DFT results

Compound, Symmetry, System, expt., Method, Remark, Mean atomic volume [Å³ per atom]
BAl3SbAs3, P3m1, -, -, PET-OMat-S (machine-learned potential), -, 22.7
monoclinic BeCu2ZrS4, "C2, #5", -, -, PET-MAD-S 1.6 (machine-learned potential), -, 18.4
rock-salt LuBi, "Fm-3m, #225", -1.5% [001] uniaxial strain, -, r²SCAN, -, 29.6
cubic Cr2AgSe4, "Fd-3m, #227", parallel spin configuration, -, BEEF-vdW, -, 22.5
monoclinic Ba2AlSiP, "P21/m, #11", -, -, r²SCAN, -, 32.6
CoAg2Ni6Cu6, Fmm2, at 2 GPa, -, PET-OMat-S (machine-learned potential), -, 12.0
hexagonal LuAl2, "P6/mmm, #191", -, -, r2SCAN+SOC, -, 19.4
tetragonal CeCoNiAs2, "P4/nmm, #129", -2.4% [110] uniaxial strain, -, r²SCAN, -, 15.8
monoclinic Hf3ZrC2, "Pm, #6", -, -, r²SCAN, -, 16.5
MgLa2SiO6, R-3, -, -, GAM, -, 11.5
Zr3TiSb4, P-3m1, -, -, MACE-MPA-0 (machine-learned potential), -, 23.9
FeCo2B, Pnma, -1.2% biaxial strain in the (010) plane, -, PET-OMat-S (machine-learned potential), -, 9.4
rhombohedral Zr5Al2C3, "R-3m, #166", -, -, PET-OMAD-S (machine-learned potential), -, 16.1
hexagonal SnSi2, "P6/mmm, #191", -, -, GGA-PBEsol, -, 19.5
Nb2TaSiGe5, C2, -2.4% biaxial strain in the (001) plane, -, HSE, -, 15.1
rhombohedral Ti3Co4Rh, "R-3m, #166", -, -, r²SCAN, -, 12.5
tetragonal YBiO4, "I41/amd, #141", (001) in-plane biaxial strain of -0.8%, -, PET-OMat-S (machine-learned potential), -, 15.9
tetragonal Au4Zn2Al, "I4/mmm, #139", (001) in-plane biaxial strain of +0.8%, -, AM05, doubtful: it relaxed to a cell whose proportions differ from the given one's by over 8%, 16.6
tetragonal Nb5W4, "I4/mmm, #139", (001) in-plane biaxial strain of -1.5%, -, MACE-MPA-0 (machine-learned potential), -, 16.9
triclinic Cd2Zn2Hg2S3Se3, "P1, #1", -, -, Stillinger-Weber (force field), -, 24.6
hexagonal AlSb, "P63/mmc, #194", -, AlSb (F-43m): volume 28.86 Å³/atom (diffraction), PET-OMAD-S (machine-learned potential), -, 23.1
monoclinic La3Cu2Zn4, "C2/m, #12", -, -, GGA-PBEsol, -, 20.8
tetragonal Ti3Fe4In, "P4/mmm, #123", -, -, r²SCAN, -, 13.2
monoclinic BaGd2Se3, "C2/m, #12", (100) in-plane biaxial strain of -0.8%, -, MACE-MPA-0 (machine-learned potential), -, 28.2